formula  symmetry  system  method  remark  result  measured
iron disilicide  Fmmm, No. 69  -  DFT-LDA  -  magnetic moment 0.00 Bohr magnetons per atom  -
Ir-Zn compound Ir<sub>3</sub>Zn  Cmmm, No. 65  -  HSE  -  bulk modulus B 307 GPa  -
rock-salt BaO  Fm-3m  -1.2% biaxial strain in the (001) plane  GGA-PBEsol  -  calculated band gap 1.71 eV  unstrained BaO (Fm-3m): band gap = 3.9 eV
indium gallium aluminum phosphide In<sub>3</sub>GaAlP<sub>5</sub>  R3m, No. 160  -  r²SCAN  -  cell volume per atom 23.6 Å^3/atom  -
tantalum diboride  Pmmn, No. 59  -  r²SCAN  -  formation energy -0.32 eV per atom  TaB2 (P6/mmm): formation enthalpy = -189 kJ/mol (at 298 K, by fluorine bomb calorimetry)
SnS2  Fd-3m  -  GGA-PBEsol  without LO-TO splitting  highest Γ-point phonon frequency 315 cm^-1  SnS2 (P-3m1): highest zone-centre phonon = 339 cm⁻¹ (single crystal, room-temperature far-infrared reflectivity)
AgAlCl4  I-4  -  HSE  -  cell volume per atom 31.7 Å^3/atom  -
LiPF6  Fm-3m  -  r2SCAN+SOC  -  cell volume per atom 11.9 Å^3/atom  -
Nb3TiC2N2  Pmm2  on the lattice of Nb3VC2N2  HSE  -  calculated band gap 0.00 eV  -
Ta-Al compound Ta<sub>3</sub>Al  Cmcm, No. 63  -  MS2  -  calculated band gap 0.00 eV  Ta3Al (phase not stated): band gap = 0 eV (metallic, no gap)
ordered W<sub>0.25</sub>Mo<sub>0.75</sub>Se<sub>2</sub>  P-6m2, No. 187  -  rVV10  -  cell volume per atom 21.3 Å^3/atom  -
ordered Mg<sub>0.5</sub>Zn<sub>0.5</sub>Ga<sub>3</sub>  P4/mmm, No. 123  -  GGA-PBEsol  -  formation energy -0.02 eV per atom  -
Pb<sub>3</sub>SeSnTe<sub>3</sub>  P4/mmm, No. 123  under biaxial strain of +3% in the (001) plane  optB88-vdW  without LO-TO splitting  highest Γ-point phonon frequency 115 cm^-1  -
CuOSeY  P4/nmm, No. 129  -  LDA+U  -  electron band mass 0.25 m0  -
CCsFO<sub>3</sub>Pb  P-6m2, No. 187  under biaxial strain of +1.5% in the (0001) plane  r²SCAN  -  E<sub>strain</sub> 2.363 meV/atom; average in-plane normal stress (+ tensile, − compressive) 1.355 GPa  -
CuPS<sub>3</sub>  P4<sub>2</sub>/mnm, No. 136  under an applied pressure of 6 GPa  r2SCAN+D4  -  lowest ω<sub>opt</sub>(Γ) (< 0 if imaginary) 49.59 cm^-1; average ε<sub>∞</sub> 7.761; long-wavelength index of refraction (isotropic average) 2.786  -
Ag-Li compound Ag<sub>9</sub>Li  P4/mmm, No. 123  -  HSE  doubtful: it relaxed to a cell whose proportions differ from the given one's by over 8%  calculated band gap 0.00 eV  -
CuFMgTe  P4/nmm, No. 129  -  GGA-PBEsol  -  lowest ω<sub>opt</sub>(Γ) (< 0 if imaginary) 60.82 cm^-1  -
germanium disulphide  I-42d, No. 122  -  r²SCAN  -  lowest ω<sub>opt</sub>(Γ) (< 0 if imaginary) 101.8 cm^-1; orientation-averaged phonon thermal conductivity at 300 K 7.180 W/(m·K); in-plane (⊥ c) lattice thermal conductivity at 300 K 6.225 W/(m·K); lattice thermal conductivity parallel to c (300 K) 9.092 W/(m·K); Tr(κ<sub>L</sub>)/3 at 300 K with zero isotopic mass variance 7.389 W/(m·K)  -
SnSiGe2  Fmm2  +1.5% biaxial strain in the (010) plane  r²SCAN  -  cell volume per atom 26.8 Å^3/atom  -
GeK<sub>2</sub>MgTe<sub>4</sub>  I-42m, No. 121  fixed K<sub>2</sub>MgSnTe<sub>4</sub> cell  PET-OMAD-S (machine-learned potential)  -  lowest ω<sub>opt</sub>(Γ) (< 0 if imaginary) 48.00 cm^-1  -
barium cobalt nickel phosphide BaCoNiP<sub>2</sub>  I-4m2, No. 119  -  SevenNet-l3i5 (machine-learned potential)  -  bulk modulus B 73 GPa  -
aluminum germanide Al<sub>5</sub>Ge  Cmmm, No. 65  -  GGA-PBEsol  -  lowest ω<sub>opt</sub>(Γ) (< 0 if imaginary) 60.34 cm^-1; electron-phonon coupling parameter 0.761; electron mean free path at 300 K 9.801 nm  -
Ni-Au-Ag compound Ni<sub>2</sub>AuAg  Fm-3m, No. 225  fixed Ni<sub>2</sub>AuSn cell  rSCAN  -  magnetic moment 0.19 Bohr magnetons per atom  -
ScIn2GaN4  C2/m  -  r²SCAN  -  cell volume per atom 11.5 Å^3/atom  -
C<sub>2</sub>Co<sub>4</sub>CuFeSc<sub>2</sub>  I4/mmm, No. 139  -  GGA-PBEsol  -  D(E) averaged from about 0.4 eV below to about 0.4 eV above E<sub>F</sub> 0.624 states/eV per atom; VRH shear modulus G 97.75 GPa; VRH-averaged elastic modulus E 255.7 GPa; highest zone-center phonon frequency of the computed cell 723.4 cm^-1; ν<sub>H</sub> 0.308; aggregate compressional wave velocity V<sub>P</sub> 7.014 km/s  -
CaCoOS  Cmc21  -  r²SCAN  -  formation energy -1.89 eV per atom  -
Ga2B2As2PSb  P2  -  TPSSh  -  cell volume per atom 18.6 Å^3/atom  -
Nb-Zn-In compound NbZnIn<sub>2</sub>  P4/mmm, No. 123  -  HSE  -  elastic Debye temperature θ<sub>D</sub> 302.7 K  -
Al-Mo compound AlMo<sub>5</sub>  Cmmm, No. 65  -  optB88-vdW  -  D(E) averaged from about 0.2 eV below to about 0.2 eV above E<sub>F</sub> 0.665 states/eV per atom  -
plumbic chloride  C2/c, No. 15  under an applied pressure of 3 GPa  r2SCAN+D3(BJ)  -  cell volume per atom 25.3 Å^3/atom  PbCl4 (C2/c) at ambient pressure: volume = 30.40 Å³/atom (150 K, diffraction)
Al<sub>3</sub>B<sub>2</sub>N<sub>3</sub>P<sub>2</sub>  R3m, No. 160  -  PET-OMAD-S (machine-learned potential)  -  cell volume per atom 11.2 Å^3/atom  -